Formula  Space group  lab value  Method  Calculated energy band gap [eV]
BaY2O4  Pnma  -  DD-r2SCANH with spin-orbit coupling  5.93
double perovskite Ba2ScSbO6  -  band gap = 4.2 eV (powder, diffuse reflectance)  G0W0 with spin-orbit coupling  6.08
Ge1 O2  I-42d  Ge1 O2 (rutile, P42/mnm): band gap = 4.68 eV (10 K, optical absorption)  HSE  5.79
Rb2LiScCl6  Fm-3m  -  DD-r2SCANH with spin-orbit coupling  7.26
H1 I1 Si1  P2_1/m  -  HSE  2.19
Cs2K2ZnP2  R-3m  -  G0W0 with spin-orbit coupling  2.13
B1 Sc2  R-3m  -  GGA-PBEsol  0.00
Cl1 In1 S1  Pmmn  -  DD-RSH-CAM with spin-orbit coupling  3.28
Cu2 Pd3 Se4  P2_1/c  -  HSE  0.00
I4 Pb1 Sn1  Pmm2  -  HSE  1.84
distorted perovskite CaHfS3  -  -  HSE  2.34
As5 Cu1 Ge1 Si2 Zn1  P1  -  HSE  1.12
B1 Bi1 Mg1 O4  Pnma  -  HSE  4.65
KMn2SbSe  Cmcm  -  HSE  1.96
Cl20 In4 Li6 Mg5  C2/m  -  HSE  4.11
B1 Ca1 La1 O4  Pnma  -  HSE  5.49
ScRh2Ge2  I4/mmm  -  r²SCAN  0.00
KZn4Sb3O12  R3  -  G0W0 with spin-orbit coupling  4.28
Hf1 O6 Pt2  P-31m  -  HSE  3.29
ordered In0.5Ga0.5Se  R3m  -  r2SCAN+rVV10  0.88
Be2 Br2 I4 Zn1  P4_2/m  -  G0W0 with spin-orbit coupling  5.42
Cu1 Li1 Zn2  Pmma  -  r²SCAN  0.00
6R-PbI2  R-3m  PbI2 (hexagonal, P-3m1): band gap = 2.32 eV (298 K)  r2SCAN+rVV10  2.60
Pb3TiO6  P4bm  -  HSE  2.19